DFT results

At the PET-OMAD-S (machine-learned potential) level, TiNbSiGe (Pmmm) shows a formation enthalpy of -0.45 eV/atom.
At the DFT-LDA level, indium monotelluride (R3m) (remark: doubtful: it includes the strain energy of another functional's geometry) shows a formation enthalpy of -0.27 eV/atom. Measurements on InTe (I4/mcm) find a formation enthalpy of -71.2 kJ/mol (298.15 K, direct synthesis in a calorimetric bomb).